Computed values

- cubic perovskite CsSnF$_{3}$: CHGNet 0.3.0 (machine-learned potential) longitudinal sound speed in the polycrystalline material 3.045 km s⁻¹, S-wave velocity of the polycrystalline material 1.532 km s⁻¹, Debye temperature from elastic constants 183.6 K
- ZrCd3 (Pm-3m): PET-MAD-S 1.6 (machine-learned potential) longitudinal sound speed in the polycrystalline material 3.442 km s⁻¹, S-wave velocity of the polycrystalline material 1.592 km s⁻¹, Debye temperature from elastic constants 193.3 K
- B2 ScCd (Pm-3m), at 1 GPa: CHGNet 0.3.0 (machine-learned potential) longitudinal sound speed in the polycrystalline material 3.184 km s⁻¹, S-wave velocity of the polycrystalline material 1.120 km s⁻¹, Debye temperature from elastic constants 135.3 K
- BC8 C: WC longitudinal sound speed in the polycrystalline material 17.51 km s⁻¹, S-wave velocity of the polycrystalline material 12.09 km s⁻¹, Debye temperature from elastic constants 2212 K [experiment: C (cubic, Fd-3m): longitudinal speed of sound 18.2 km/s; C (diamond, Fd-3m): transverse speed of sound 12.3 km/s (derived from measured elastic constants), Debye temperature 2200 K (approximate)]
- MgZr3 (Pm-3m): EAM (force field) longitudinal sound speed in the polycrystalline material 5.229 km s⁻¹, S-wave velocity of the polycrystalline material 2.444 km s⁻¹, Debye temperature from elastic constants 290.1 K
- InSb, on the lattice of GaSb: PET-OMat-S+D3(BJ) (machine-learned potential) longitudinal sound speed in the polycrystalline material 4.059 km s⁻¹, S-wave velocity of the polycrystalline material 0.947 km s⁻¹, Debye temperature from elastic constants 105.1 K [experiment: unstrained InSb (F-43m): longitudinal speed of sound 3.66 km/s (298 K), transverse speed of sound 1.91 km/s (293 K), Debye temperature 200 K (calorimetric, limit at 0 K)]
- rock-salt CrN: DFT (PBE) (remark: not the ground state; doubtful) longitudinal sound speed in the polycrystalline material 7.876 km s⁻¹, S-wave velocity of the polycrystalline material 4.399 km s⁻¹, Debye temperature from elastic constants 699.5 K
- rock-salt SnTe (Fm-3m, cubic): DFT (PBEsol) longitudinal sound speed in the polycrystalline material 3.673 km s⁻¹, S-wave velocity of the polycrystalline material 2.169 km s⁻¹, Debye temperature from elastic constants 227.5 K [experiment: longitudinal speed of sound 3005 m/s, transverse speed of sound 1838 m/s, Debye temperature 170.5 K (NaCl structure, from elastic constants, from room-temperature elastic constants)]
- cubic BaZrO3 (Pm-3m): rigid-ion Morse (force field) longitudinal sound speed in the polycrystalline material 7.170 km s⁻¹, S-wave velocity of the polycrystalline material 4.096 km s⁻¹, Debye temperature from elastic constants 552.2 K [experiment: Debye temperature 544 K (from elastic constants, ultrasonic pulse echo)]
- FeAu3 (Pm-3m): EAM (force field) (remark: not the ground state) longitudinal sound speed in the polycrystalline material 3.745 km s⁻¹, S-wave velocity of the polycrystalline material 1.642 km s⁻¹, Debye temperature from elastic constants 221.3 K
- CsCl-type ScPd: MACE-MPA-0 (machine-learned potential) longitudinal sound speed in the polycrystalline material 4.564 km s⁻¹, S-wave velocity of the polycrystalline material 2.195 km s⁻¹, Debye temperature from elastic constants 279.4 K [experiment: Debye temperature 310 K (CsCl type, calorimetric, extrapolated to 0 K)]
- Cu: EAM (force field) longitudinal sound speed in the polycrystalline material 4.735 km s⁻¹, S-wave velocity of the polycrystalline material 2.273 km s⁻¹, Debye temperature from elastic constants 334.1 K [experiment: longitudinal speed of sound 5010 m/s (298 K, rolled), transverse speed of sound 2320 m/s (A1 (fcc)), Debye temperature 340 K (approximate value)]
- ZnHg3Se4 (P-43m): DFT (r2SCAN) longitudinal sound speed in the polycrystalline material 3.189 km s⁻¹, S-wave velocity of the polycrystalline material 1.482 km s⁻¹, Debye temperature from elastic constants 164.2 K
- MgS (Fm-3m), on the lattice of MgSe: PET-OMat-S (machine-learned potential) longitudinal sound speed in the polycrystalline material 5.900 km s⁻¹, S-wave velocity of the polycrystalline material 3.653 km s⁻¹, Debye temperature from elastic constants 435.5 K
- NbRuSb half-Heusler: r2SCAN+SOC longitudinal sound speed in the polycrystalline material 5.575 km s⁻¹, S-wave velocity of the polycrystalline material 2.854 km s⁻¹, Debye temperature from elastic constants 353.6 K
- CdHg$_{2}$Te$_{3}$ (P3m1, trigonal): DFT (PBE) (remark: doubtful: the k-mesh, or the interpolation on it, may be too coarse) longitudinal sound speed in the polycrystalline material 2.682 km s⁻¹, S-wave velocity of the polycrystalline material 1.252 km s⁻¹, Debye temperature from elastic constants 126.3 K
- Pt3Cd (Pm-3m): PET-OMAD-S (machine-learned potential) longitudinal sound speed in the polycrystalline material 3.843 km s⁻¹, S-wave velocity of the polycrystalline material 1.762 km s⁻¹, Debye temperature from elastic constants 236.0 K
- Pr$_{2}$TiCoO$_{6}$ (Fm-3m, cubic): SevenNet-l3i5 (machine-learned potential) longitudinal sound speed in the polycrystalline material 5.330 km s⁻¹, S-wave velocity of the polycrystalline material 2.406 km s⁻¹, Debye temperature from elastic constants 351.7 K
- Al$_{3}$P$_{2}$As (Imm2, orthorhombic): DFT (PBE) longitudinal sound speed in the polycrystalline material 7.021 km s⁻¹, S-wave velocity of the polycrystalline material 4.008 km s⁻¹, Debye temperature from elastic constants 475.4 K
- CuFe$_{2}$O$_{4}$ (Fd-3m, cubic): PET-OMat-S (machine-learned potential) longitudinal sound speed in the polycrystalline material 6.751 km s⁻¹, S-wave velocity of the polycrystalline material 3.317 km s⁻¹, Debye temperature from elastic constants 499.6 K
- NaCl-type ZnTe: DFT (LDA) longitudinal sound speed in the polycrystalline material 3.834 km s⁻¹, S-wave velocity of the polycrystalline material 1.945 km s⁻¹, Debye temperature from elastic constants 230.6 K [experiment: ZnTe (F-43m): longitudinal speed of sound 3.8 km/s (298 K); ZnTe (zincblende, F-43m): Debye temperature 223 K (from elastic constants, low-temperature limit)]
- antifluorite Mg2Ge (Fm-3m): SevenNet-0 (machine-learned potential) longitudinal sound speed in the polycrystalline material 4.947 km s⁻¹, S-wave velocity of the polycrystalline material 2.569 km s⁻¹, Debye temperature from elastic constants 305.4 K [experiment: Debye temperature 492 K (single crystal, from elastic constants)]
- W$_{6}$FeNi (Pm-3, cubic): SevenNet-l3i5 (machine-learned potential) longitudinal sound speed in the polycrystalline material 4.552 km s⁻¹, S-wave velocity of the polycrystalline material 2.288 km s⁻¹, Debye temperature from elastic constants 308.8 K
- NaOH (Pbcm, orthorhombic): DFT (PBEsol) (remark: doubtful) longitudinal sound speed in the polycrystalline material 5.313 km s⁻¹